DFT results

fcc Ir in Fm-3m by GFN1-xTB (tight binding) => Hill shear modulus 108.5 GPa, aggregate Young's modulus Y (VRH) 277.8 GPa, elastic modulus C11 348.3 GPa, elastic modulus C12 141.7 GPa, elastic modulus C44 112.1 GPa, Poisson's ratio νH in the Hill approximation 0.280 [observed: shear modulus = 214 GPa, Young's modulus = 524 GPa (annealed), C11 = 580 GPa (single crystal, 300 K), C12 = 242 GPa (fcc, 298 K), C44 = 256 GPa (single crystal, 300 K), Poisson's ratio = 0.26 (fcc, 298 K, annealed)]
niobium tungsten molybdenum carbide NbW₂MoC₄ in Cmm2, orthorhombic by MACE-MPA-0 (machine-learned potential) => bulk modulus 404 GPa
alpha-SnCN2H5I3 in Amm2 by DFT-r2SCAN => a 6.460 angstrom, lattice constant b 9.036 angstrom, lattice constant c 8.925 angstrom, D_calc 3.471 g/cm³, average nearest-neighbor distance 1.689 angstrom, minimum first-shell coordination distance d_min of Sn 2.966 angstrom [observed: a = 6.329, b = 8.955, c = 8.946 Å (340 K, diffraction, on the paper's own axes)]
Sc₂Ge₂Te₅ in P3̄m1, trigonal, -2% (0001) biaxial strain by r²SCAN+rVV10 => directional harmonic mean hole mass ⟨1/mh*⟩⁻¹ 0.623 m_e, strain-induced change in total energy 6.833 meV per atom, ⟨σ∥⟩ (tension positive) -1.976 GPa
indium scandium aluminum nitride In₄ScAlN₆ in P3m1, trigonal, at 5 GPa by DFT-PBEsol => calculated minimum direct energy gap 0.786 eV
platinum silicide PtSi in Pnma, orthorhombic, at 12 GPa by DFT (LDA) => volume per atom 14 Å^3/atom [observed: PtSi (Pnma) at ambient pressure: volume = 14.79 Å³/atom (diffraction)]
lead titanium oxide PbTiO₃ in Amm2, orthorhombic, -3% (100) biaxial strain by DFT-PBE => maximum distance from Pb to its first-shell neighbors 2.639 angstrom, strain component in the direction normal to (100) 2.333 %
iron telluride FeTe in Fm3̄m, cubic by SCAN (remark: not the ground state) => magnetization M 1.6 Bohr magnetons per atom
lead cadmium sulfide PbCdS₂ in P3m1, trigonal, at 0.5 GPa by GLLB-SC => me* 0.47 m_e
gallium aluminum phosphide Ga₃Al₂P₅ in R3m, rhombohedral by PET-OMAD-S (machine-learned potential) => volume per atom 20 Å^3/atom
B2PN, sheet by AM05 => ionization potential 4.9 eV
yttrium indium nitride YIn₃N₄ in Cmmm, orthorhombic by DFT-PBE => volume per atom 13 Å^3/atom
Cd₆SSe₅ in P3m1, trigonal, +2.25% shear deformation between [0001] and [112̄0] by GLLB-SC => calculated electronic band gap 1.4 eV
CSi₂O₆ in C2, monoclinic by MACE-MPA-0+D3(BJ) (machine-learned potential) => volume per atom 10 Å^3/atom
copper indium gallium oxide Cu₂InGaO₄ in C2/m, monoclinic by DFT (LDA) => me* 0.46 m_e
tantalum nickel silicide Ta₃NiSi₄ in Pm, monoclinic, -1.5% (001) biaxial strain by DFT-PBEsol => volume per atom 14 Å^3/atom